Computed values

We ran PBEsol on Zn replacing Al (site 2 of 3) in Ga$_3$Al$_3$N$_5$P (P3m1, trigonal) (1 in 9) and found that its DOS near E$_F$ (about ±0.4 eV) is 0.038 states/eV per atom.

When epsilon-tantalum mononitride (P-62m, hexagonal) is calculated with TPSS, the DOS near E$_F$ (about ±0.4 eV) is 0.109 states/eV per atom.

We ran PBEsol on Zn replacing Ga in ordered In$_{0.5}$Ga$_{0.5}$ (Pm-3m, cubic) (1 in 16) (remark: doubtful) and found that its DOS near E$_F$ (about ±0.4 eV) is 0.455 states/eV per atom.

When a neutral Sr vacancy in cubic Laves phase SrPd$_2$ (24-atom cell) is calculated with r²SCAN, the DOS near E$_F$ (about ±0.4 eV) is 0.375 states/eV per atom.

When TiCrFe$_2$S$_4$ (P2/m, monoclinic) is calculated with PBE, the DOS near E$_F$ (about ±0.4 eV) is 0.698 states/eV per atom, the maximum atom-resolved spin moment is 2.790 Bohr magnetons and the enthalpy of mixing ΔH$_{mix}$ from the P-3m1 end members TiFeS$_2$ and CrFeS$_2$ is -0.640 meV atom⁻¹.

When Bi replacing Sn in GeSiCSn (R3m, rhombohedral) (1 in 7) is calculated with PBEsol (remark: doubtful), the DOS near E$_F$ (about ±0.4 eV) is 0.140 states/eV per atom.

When a neutral Mo-on-Ta antisite in TaMo2N3 (Pmm2) (24-atom cell) is calculated with PBE, the DOS near E$_F$ (about ±0.4 eV) is 0.474 states/eV per atom.

We ran r²SCAN on a neutral Pd vacancy (next to 2 Pd, 2 Pt and 6 Si) in IrPtPd2Si4 (Pm) (32-atom cell) and found that its DOS near E$_F$ (about ±0.4 eV) is 0.221 states/eV per atom.

We ran PBEsol on Sc substituting for Zr in ZrReSi (P31m) (1 in 9) and found that its DOS near E$_F$ (about ±0.4 eV) is 0.337 states/eV per atom.

When Sn replacing In in ordered Al$_{0.75}$In$_{0.25}$ (R-3m, rhombohedral) (under -1.5% of biaxial strain in the (111) plane, 1 in 9) is calculated with PBE, the DOS near E$_F$ (about ±0.4 eV) is 0.440 states/eV per atom.

We ran revPBE on Ta5SbAs3 (Cm) and found that its DOS near E$_F$ (about ±0.4 eV) is 0.351 states/eV per atom.

We ran PBEsol on Mn2SSe (C2/m) (under +3.6% of biaxial strain in the (11-20) plane ({110} on the underlying cubic axes)) (remark: not the ground state) and found that its DOS near E$_F$ (about ±0.4 eV) is 0.588 states/eV per atom, its degree of spin polarisation around E$_F$ is -15.00 % and its maximum atom-resolved spin moment is 3.878 Bohr magnetons.

When Ag substituting for Pt in orthorhombic PtSi (Pnma) (25% Ag) is calculated with PBEsol, the DOS near E$_F$ (about ±0.4 eV) is 0.312 states/eV per atom.

We ran r²SCAN on a neutral Ta vacancy (12-fold site) in Ta$_3$V$_3$B$_4$ (P2/m, monoclinic) (30-atom cell) and found that its DOS near E$_F$ (about ±0.4 eV) is 0.424 states/eV per atom.

We ran r²SCAN on B replacing N (site 1 of 2) in Hf$_5$C$_2$N$_3$ (C2/m, monoclinic) (1 in 9) and found that its DOS near E$_F$ (about ±0.4 eV) is 0.206 states/eV per atom.

When ordered YAl$_{0.5}$In$_{2.5}$ (I4/mmm, tetragonal) is calculated with PBEsol, the DOS near E$_F$ (about ±0.4 eV) is 0.425 states/eV per atom.

We ran PBE on perovskite YTiO$_3$ (Pnma, orthorhombic) and found that its DOS near E$_F$ (about ±0.4 eV) is 0.383 states/eV per atom, its degree of spin polarisation around E$_F$ is 78.06 % and its maximum atom-resolved spin moment is 0.633 Bohr magnetons. In experiments on YTiO3 (Pnma), the ordered moment is 0.753 μB (for Ti, 2 K, neutron powder diffraction).

We ran optB88-vdW on O replacing B in Mo$_3$B (Cmcm, orthorhombic) (1 in 6) and found that its DOS near E$_F$ (about ±0.4 eV) is 0.683 states/eV per atom.

When B substituting for C (site 1 of 2) in Si5C4Ge (Imm2) (12.5% B) is calculated with r²SCAN, the DOS near E$_F$ (about ±0.4 eV) is 0.035 states/eV per atom.

We ran PBEsol on Ta replacing vanadium in VCrCSi (R3m, rhombohedral) (14.3% Ta) and found that its DOS near E$_F$ (about ±0.4 eV) is 0.800 states/eV per atom, its total magnetization of the cell is 0.066 Bohr magnetons and its maximum atom-resolved spin moment is 0.021 Bohr magnetons.

We ran PBE on TiMoN (P31m, trigonal) and found that its DOS near E$_F$ (about ±0.4 eV) is 0.505 states/eV per atom.

We ran AM05 on the neutral B self-interstitial in hexagonal niobium diboride (24-atom cell) and found that its DOS near E$_F$ (about ±0.4 eV) is 0.295 states/eV per atom.

We ran r²SCAN on a neutral Zr vacancy in ZrMo2 (I41/amd) (under -0.8% of biaxial strain in the (001) plane, 24-atom cell) and found that its DOS near E$_F$ (about ±0.4 eV) is 0.796 states/eV per atom.

We ran PBE+D3(BJ) on P replacing Se (site 1 of 4) in NbW$_2$MoSe$_8$ (Imm2, orthorhombic) (12.5% P) (remark: doubtful) and found that its DOS near E$_F$ (about ±0.4 eV) is 0.446 states/eV per atom.